First-principles data

Compound; Symmetry; Case; lab value; Functional; Calculated band gap E_g [eV]
(10-10) Al3PAs2 surface; P63mc; 6.9 Å thick film; -; r²SCAN+D3(BJ); 1.91
Zn4Pt2Ba; -; (100) film, about 8 Å thick, orientation given in the ordered crystal's axes, with cadmium in place of the outermost zinc; -; HSEsol; 0.00
InZnPtZr; -; (110) film, approx. thickness 9 Å, Sn instead of the outermost In; -; HSEsol; 0.00
SnGe3SSe3; Pm; -; -; HSEsol; 0.00
(110) VTa3 surface; Fm-3m; 9.1 Å thick film; -; LDA; 0.00
(0001) Zr4Mg3 surface; P63/m; 7.5 Å thick film; -; mBEEF; 0.00
(110) Ir2HfSc surface; P4/mmm; 8.8 Å thick film; -; HISS; 0.00
(10-10) NiPtCo2Fe2 surface; P-3m1; 14.0 Å thick film; -; HSEsol; 0.00
(100) SnCs2Cl2I2 surface; I4/mmm; 13.8 Å thick film; bulk SnCs2Cl2I2 (I4/mmm): optical gap = 2.62 eV (powder, diffuse reflectance); HSE06; 2.53
(110) PdNbSi surface; Pnma; 6.5 Å thick film; -; HISS; 0.00
AlZnCa6; I4/mmm; -; -; HSEsol; 0.00
Pd2Au6Al; -; (100) film, about 14 Å thick (on the ordered crystal's own axes); -; HSE06; 0.00
Fe2CoAl; F-43m; -; -; PBEsol+DMFT; 0.00
InBNP; Cm; -; -; PBEsol; 0.00
Ir2Mo; I41/amd; -; -; r2SCAN; 0.00
rhombohedral GaLaO3; R-3c; -; GaLaO3 (orthorhombic perovskite, Pnma): band gap = 4.4 eV; PBEsol; 3.69
(001) Sc5CN4 surface; I4/m; 4.5 Å thick film; -; HSE06; 0.00
(001) TiNi surface; Pnma; 10.1 Å thick film; bulk TiNi (phase not stated): band gap = 0 eV (metallic, no gap); HSE06; 0.00
Re2SeTe3; P-1; -; -; LDA; 0.40
(110) ordered Cd0.5Zn0.5S0.5Se0.5 surface; Pmn21; 14.0 Å thick film; Cd0.5Zn0.5S0.5Se0.5 (wurtzite, P63mc): band gap = 2.43 eV (film, 300 K, optical transmission); HISS; 2.90
(110) W4V5Nb surface; P4/mmm; 8.6 Å thick film; -; HISS; 0.00
Ag6Au2Fe; P-1; -; -; PBEsol; 0.00
Y5IrZn4; P4/mmm; (110) surface, 7.4 Å film; -; HSE06; 0.00
WCo2Si2; Fmmm; -; -; PBEsol+DMFT; 0.00